Computed values

compound  symmetry  system  functional  remark  maximum local spin moment [Bohr magnetons]  observed
Gd<sub>4</sub>Lu<sub>3</sub>ScO<sub>12</sub>  P-1  -  HSE06 hybrid DFT  -  6.864  -
BaMn<sub>2</sub>Sb<sub>2</sub>  I4/mmm  -  GGA-PBEsol  -  3.489  ordered moment 3.83 μB (for Mn, at 6 K, by neutron diffraction, on a single crystal)
LiCrO<sub>2</sub>  C2/m  -  WC  -  2.671  LiCrO2 (R-3m): ordered moment 2.68 μB (for Cr, neutron diffraction)
CdCl2-type NiCl<sub>2</sub>  -  biaxially strained by -2% in the (0001) plane  optB88-vdW  -  1.428  unstrained NiCl2 (CdCl2 type, R-3m): ordered moment 2.11 μB (for Ni)
MnBi<sub>2</sub>S<sub>2</sub>Te<sub>2</sub>  R3m  two-dimensional (2D) nanosheet, thickness of 2 layers  rev-vdW-DF2  -  4.194  -
CrSiTeS<sub>2</sub>  -  two-dimensional (2D) nanosheet  WC  not the ground state  2.788  -
α-Si<sub>3</sub>N<sub>4</sub>  P31c  S atom occupying a N lattice site (site 4 of 4), 1/16 substitution  mBJ  -  0.073  -
InFeO<sub>3</sub>  P6<sub>3</sub>/mmc  -  GGA-PBEsol  -  2.448  -
MgFeF<sub>4</sub> (010)  Cmmm  10.3 Å thick film  GGA-PBEsol  -  3.604  -
MnPS<sub>3</sub>  -  two-dimensional (2D) nanosheet  BLYP  not the ground state  4.003  -
Li<sub>2</sub>GaAlO<sub>4</sub>  C222<sub>1</sub>  Ti atom occupying an Al lattice site, Ti doping level: 25%  LAK  -  0.771  -
O3-type NaCrS2  R-3m  (11-20) surface, 7.1 Å film  GGA-PBEsol  -  2.917  -